## HfSSe (P3m1, #156), (0001) plane strained biaxially by +2%
PBE+D3(BJ) results
calculated lowest direct bandgap: 1.534 eV

## Ag2TaNbO6 (Cm)
PBE results
calculated lowest direct bandgap: 1.928 eV

## anatase TiO₂ (I4₁/amd, #141), (001) plane strained biaxially by +3%
GW (G0W0@PBE) results
calculated lowest direct bandgap: 3.765 eV
experiment: unstrained TiO2 (anatase, I41/amd): smallest direct gap = 3.98 eV (experiment quoted from earlier work)

## ZnCdSSe (P3m1, #156), biaxially strained by +2% in the (0001) plane, cell otherwise fixed
PBE results
calculated lowest direct bandgap: 0.998 eV
experiment: Cd0.5Zn0.5S0.5Se0.5 (wurtzite, P63mc): band gap = 2.43 eV (film, 300 K, optical transmission)